DFT results

Sr2SiO4 (space group Fddd), (001) surface, 12.9 Å film / HSE06 / ionisation energy: 6.79 eV
ZnV2N (space group P6_3/mmc), (10-10) surface plane, slab thickness = 9.9 Å / AM05 / DOS near EF (about ±0.2 eV): 0.610 states/eV per atom
chalcopyrite ZnSnAs2 (space group I-42d), V substituting for Zn, 1 in 8 / optB88-vdW+U / M_tot per cell: 2.918 μ_B / maximum spin magnetic moment on a single atom: 2.450 μ_B
CuY3 (space group P4/mmm), (110) surface plane, slab thickness = 9.8 Å / r2SCAN / DOS near EF (about ±0.2 eV): 1.511 states/eV per atom
Al4Co3 (space group R-3m) / HSE03 / DOS near EF (about ±0.2 eV): 0.562 states/eV per atom
RuIrO4 (space group P2_1/c) / PBEsol+DMFT / largest long-lived d-shell local moment in the paramagnetic state: 0.438 μ_B / maximum equal-time d-shell moment: 1.601 μ_B / QP mass enhancement: 1.264
Sc2AsSe (space group P6_3/mmc) / PBEsol / DOS near EF (about ±0.4 eV): 0.411 states/eV per atom
chalcopyrite silver indium ditelluride, gold replacing silver (Au(Ag)), 1/8 substitution / HSE06 / calculated widest band gap in the vicinity of the Fermi level: 0.810 eV / calculated occupied-unoccupied gap: 0.810 eV; vs measured: undoped AgInTe2 (I-42d): band gap = 0.96 eV
W4TaTi (space group Cmmm) / PET-OMAD-S (machine-learned potential) / B0: 231 GPa
AlCuPdY3Mg3 (space group P3), neutral magnesium interstitial (Mg(i)), cell size N_atoms = 27 / optPBE-vdW / DOS near EF (about ±0.4 eV): 0.673 states/eV per atom
RhCu4Al5, (110) film, about 9 Å thick ({310} on the underlying cubic axes), with Co for the outermost Cu / HSEsol / DOS near EF (about ±0.2 eV): 0.248 states/eV per atom / spin polarization ratio near the Fermi energy: -2.43 %
Zr4C2TeSe (space group P-6m2), Hf substituting for Zr (site 1 of 2), 1 in 16 / HISS / DOS near EF (about ±0.4 eV): 0.186 states/eV per atom
AgPt2B (space group R3m) / r2SCAN+rVV10 (remark: doubtful: it includes the strain energy of another functional's geometry) / E_form: -0.10 eV per atom
Al2GaP3 (space group Cmc2_1) / HSE06 / cell length a: 3.863 Å / unit-cell parameter b: 20.06 Å / cell parameter along the c axis: 6.346 Å / calculated density: 2.925 g cm⁻³ / mean nearest-neighbour distance: 2.366 Å / min. internuclear distance: 2.365 Å
SnGeO4 (space group Cmmm), gallium replacing germanium (Ga(Ge)), 1/8 substitution / r2SCAN / cell length a: 6.450 Å / unit-cell parameter b: 6.550 Å / cell parameter along the c axis: 3.051 Å / average distance from the dopant site to its 6 nearest neighbors: 1.988 Å / per-atom volume change ΔV/V0: 0.691 %
stannite-type ZnCu2SiTe4, carbon replacing silicon (C(Si)), 1/5 substitution / r2SCAN+rVV10 / substitutional energy: 3.57 eV
Bi4Sr4K2RbCs (space group I4mm) / PET-OMat-S (machine-learned potential) / E_form: -0.66 eV per atom
Ba3SbO6 (space group R-3) / r2SCAN / DOS near EF (about ±0.4 eV): 0.805 states/eV per atom
Mo4C3Si (space group Pmm2) / PBEsol / DOS near EF (about ±0.4 eV): 0.365 states/eV per atom
Li4Sr3Ge2N6 (space group C2/m), P substituting for N (5-fold site), 1 in 18 / r2SCAN+D3(BJ)-ATM / substitutional energy: 0.53 eV
Be2SSe (space group P-4m2) / PBEsol0 / calculated widest band gap in the vicinity of the Fermi level: 3.929 eV / calculated occupied-unoccupied gap: 3.929 eV
Rh2Ir (space group I4_1/amd), (001) surface plane, slab thickness = 5.7 Å / r2SCAN+SOC (remark: doubtful: it includes the strain energy of another functional's geometry) / surface formation energy: 2.92 J/m²
Ag2Cs3Cl3Br2 (space group I4/mmm), (100) surface plane, slab thickness = 10.2 Å / BEEF-vdW / E_vac − E_CBM: 3.00 eV
TaYN2O (space group Pmc2_1), (110) surface plane, slab thickness = 9.0 Å / r2SCAN / calculated band gap: 2.08 eV; vs measured: bulk TaYN2O (alloy, Pnma): band gap = 2.1 eV (diffuse reflectance)